HI [Cmc21], at 1 GPa / LDA / volume: 21.8 Å³/atom [lab value: HI (C2/c) at ambient pressure: volume 28.91 Å³/atom (diffraction)]
As4 Ba2 Mn1 O2 Ti3 [No. 69] / PBEsol / bulk modulus: 78 GPa